Computed values

Al₂In₂PAs₃ (C2/m, No. 12) | r2SCAN+SOC | volume 20 Å³ per atom
NaLiRaSnSe4 (I-4), +2.4% uniaxial strain along [001] | DFT (PBEsol) | static dielectric constant 11
Zn2SiO4 (Imma) | DFT (PBEsol) (remark: without LO-TO splitting) | highest zone-center phonon frequency 748 cm⁻¹
HfGeO₄ (Cmmm, No. 65), +2% biaxial strain in the (001) plane | vdW-DF-cx | energy relative to the unstrained cell 10.05 meV/atom | mean in-plane stress, positive in tension 7.414 GPa
CuGeNS (P63mc) | DFT (PBEsol) | volume 20 Å³ per atom
ZnGeAs₂ (R3m, No. 160) | DFT (PBEsol) | formation energy -0.1 eV per atom [measured: ZnGeAs2 (I-42d): formation enthalpy -73.2 kJ/mol, or -0.19 eV/atom]
intermetallic Pd₃In (Pm-3m, No. 221) | DFT (PBEsol) | density of states within about 0.2 eV of the Fermi level 0.826 states/eV per atom | mean Fermi velocity 3.515 10⁵ m/s
KAgTiF₆ (potassium silver titanium fluoride) (P312, No. 149) | BLYP | shear modulus (Hill average) 10.07 GPa | Young's modulus (Hill average) 26.72 GPa | elastic constant C11 53.37 GPa | elastic constant C12 34.58 GPa | elastic constant C13 15.83 GPa
Na₂ThCl₆ (sodium thorium chloride) (P-31m, No. 162) | vdW-DF2 | volume 29 Å³ per atom
intermetallic Ta₂W₂Cu (I4/mmm, No. 139) | EAM (force field) | shear modulus (Hill average) 87.00 GPa | Young's modulus (Hill average) 225.7 GPa | elastic constant C11 286.9 GPa | elastic constant C12 148.9 GPa | elastic constant C13 141.7 GPa | elastic constant C33 237.3 GPa
Cd₄SSeTe₂ (Pmm2, No. 25) | r2SCAN meta-GGA | density 6.806 g/cm³ | mean distance to the nearest neighbour 2.817 Å | lattice constant a 4.082 Å | lattice constant b 5.861 Å | lattice constant c 8.320 Å | mean distance from the Cd site to its 6 nearest neighbours 2.923 Å
BaCaAs₂ (barium calcium arsenide) (P-6m2, No. 187), +2% uniaxial strain along [1-100] | PET-OMat-S+D3(BJ) (machine-learned potential) | lowest optical phonon at the zone centre (negative if imaginary) 80.85 cm⁻¹
hexagonal BN, -1.5% uniaxial strain along [1-100] | G0W0+BSE | binding energy of the lowest direct exciton 0.835 eV | energy of the lowest bright exciton 5.818 eV | refractive index at 589 nm with excitons 2.103 [measured: unstrained BN (3-coordinated, P63/mmc): refractive index 1.952 (at 589 nm, mean over crystal directions); unstrained BN (hexagonal, P63/mmc): exciton binding energy 130 meV]
intermetallic VIr₂Zn (P4/mmm, No. 123), -1% biaxial strain in the (001) plane | vdW-DF-C09 | density of states within about 0.2 eV of the Fermi level 0.755 states/eV per atom | mean Fermi velocity 5.033 10⁵ m/s
VAlO₃ (vanadium aluminum oxide) (R-3, No. 148) | r2SCAN meta-GGA | volume 9 Å³ per atom
intermetallic ScTa₅ (Cmmm, No. 65) | DFT (PBEsol) | computed band gap 0.0 eV
intermetallic ZrPd₃ (I4/mmm, No. 139), on the lattice of TaPd3 | HSE06 hybrid DFT | density of states within about 0.2 eV of the Fermi level 0.255 states/eV per atom | mean Fermi velocity 6.991 10⁵ m/s
Ga3AlAs3Sb (Amm2) | DFT-LDA (remark: doubtful: the gap is so narrow that the bands may be crossed or inverted) | computed band gap 0.1 eV
Sc₄GeSe₂P (P2/m, No. 10) | DFT (PBEsol) | bulk modulus 89 GPa
Cs₃TaS₂Se₂ (Fmm2, No. 42) | r2SCAN meta-GGA | volume 40 Å³ per atom
Sc₂AlN₃ (scandium aluminum nitride) (Pmmn, No. 59) | DFT-LDA | volume 10 Å³ per atom
Co₃Ag₃O₄ (cobalt silver oxide) (R-3m, No. 166) | r2SCAN meta-GGA (remark: not the ground state) | lowest optical phonon at the zone centre (negative if imaginary) 18.19 cm⁻¹
CoSi₂N₂S₂ (C2/m, No. 12), at 2 GPa | HSE06 hybrid DFT | computed band gap 2.2 eV
Sc3Pd2Mg (P4/mmm), on the lattice of Sc3Pd2Zn | r2SCAN meta-GGA | mean distance to the nearest neighbour 2.827 Å | mean distance from the Mg site to its 14 nearest neighbours 3.128 Å
Cs₂SnCl₂I₂ (I4/mmm, No. 139), +0.8% biaxial strain in the (100) plane | r2SCAN meta-GGA (remark: without LO-TO splitting) | highest zone-center phonon frequency 112 cm⁻¹
theta-Al₂O₃ | HSE06 hybrid DFT | computed smallest direct gap 6.890 eV [measured: Al2O3 (α, R-3c): band gap 8.8 eV (direct)]
Ta₂Cu₂Si₂AsP (P4mm, No. 99) | DFT-LDA | computed band gap 0.0 eV
BaAu₃B₂ (barium gold boride) (P6/mmm, No. 191) | r2SCAN meta-GGA | density 12.36 g/cm³ | mean distance to the nearest neighbour 2.488 Å | lattice constant a 6.084 Å | lattice constant c 3.143 Å | mean distance from the Au site to its 4 nearest neighbours 2.357 Å
Ba₂CrTaSO₅ (I4mm, No. 107) | LAK (remark: not the ground state) | net magnetic moment 0.3 μB per atom
SrSiO₃ (Pm-3m, No. 221), at 15 GPa | AFQMC | bulk modulus 295 GPa [measured: SrSiO3 (Pm-3m) at ambient pressure: bulk modulus 211 GPa (diamond-anvil cell P-V data)]
Be₄SeO₃ (P-43m, No. 215) | DFT-LDA | transverse speed of sound in a polycrystal 5.323 km/s | elastic Debye temperature 847.3 K
NbRhGe (niobium rhodium germanide) (F-43m, No. 216), +1.5% uniaxial strain along [110] | revM11 | computed band gap 5.8 eV